ErPO4 (space group I41/amd); revPBE; ΔE$_f$: -2.86 eV/atom; vs expt.: formation enthalpy = -1985 kJ/mol (powder, 298 K, oxide-melt drop solution calorimetry)
AlB2-type MgB2 (space group P6/mmm); vdW-DF3-opt2; ΔE$_f$: -0.15 eV/atom; vs expt.: formation enthalpy = -51.5 kJ/mol, or -0.178 eV/atom (calorimetry)
LaRu$_4$Sb$_{12}$ (space group No. 204); LAK; ΔE$_f$: -0.36 eV/atom
Ba2YTaO6 (space group Fm-3m); BLYP; ΔE$_f$: -3.31 eV/atom
B2 ScCu; LDA; ΔE$_f$: -0.28 eV/atom
ZrI$_3$ (space group No. 59); PET-OMat (a learned potential that was trained on PBE), at its own relaxed structure and not DFT's (remark: in space group P6_3/mcm); ΔE$_f$: -0.98 eV/atom; vs expt.: ZrI3 (phase not stated): formation enthalpy = -397.48 kJ/mol, or -1.0299 eV/atom (298 K)
C14 CaMg$_2$; PET-OMATPES (a learned potential that was trained on r²SCAN), at its own relaxed structure and not DFT's; ΔE$_f$: -0.12 eV/atom; vs expt.: formation enthalpy = -40.18 kJ/mol (calorimetry)
LuIr$_2$ (space group No. 227); PET-MAD (a learned potential that was trained on r²SCAN), at its own relaxed structure and not DFT's; ΔE$_f$: -0.85 eV/atom
CsCl-type RuAl; AM05; ΔE$_f$: -0.62 eV/atom; vs expt.: formation enthalpy = -120 kJ/mol, or -0.64 eV/atom
BeI2 (space group I41/acd); HSE06 (remark: it relaxed far from the starting structure); ΔE$_f$: -0.69 eV/atom; vs expt.: BeI2 (phase not stated): formation enthalpy = -192.46 kJ/mol
zircon-type ErVO$_4$; r²SCAN+D3; ΔE$_f$: -3.33 eV/atom
δ-AlO(OH) (space group No. 31); r²SCAN+D4; ΔE$_f$: -2.52 eV/atom; vs expt.: AlO(OH) (boehmite, Cmcm): formation enthalpy = -995.5 kJ/mol, or -2.579 eV/atom (298.15 K)
hexagonal Sc3In (space group P63/mmc); B3LYP; ΔE$_f$: -0.33 eV/atom
HfB2O5 (space group P21/c); B3LYP; ΔE$_f$: -3.03 eV/atom
MnP-type IrSi (space group Pnma); B3LYP; ΔE$_f$: -0.71 eV/atom; vs expt.: formation enthalpy = -134 kJ/mol (298 K)
K3SmAs2S8 (space group C2/c); PBE; ΔE$_f$: -0.92 eV/atom
Sb2O3 (space group Fd-3m); rVV10; ΔE$_f$: -1.42 eV/atom; vs expt.: formation enthalpy = -336.8 kcal/mol for Sb4O6 (senarmontite, cubic)
Li$_2$Mo$_2$O$_5$(SeO$_3$)$_2$ (space group No. 31); PBE+D3; ΔE$_f$: -1.63 eV/atom
Tm2CdS4 (space group Fd-3m); PBE0; ΔE$_f$: -1.91 eV/atom
Sr$_2$Co$_2$O$_5$ (space group No. 46); RPBE; ΔE$_f$: -1.66 eV/atom
A15 V3Ge (space group Pm-3n); BEEF-vdW, with its ensemble's spread; ΔE$_f$: -0.31 eV/atom; vs expt.: formation enthalpy = -141.2 kJ/mol, or -0.3659 eV/atom (cubic, 298 K)
Ti$_3$O$_5$(OH)$_2$ (space group No. 12); r²SCAN+rVV10; ΔE$_f$: -2.71 eV/atom
BaSn$_5$ (space group No. 191); rVV10; ΔE$_f$: -0.32 eV/atom
CaFe4Sb12 (space group Im-3); r²SCAN+D3; ΔE$_f$: -0.11 eV/atom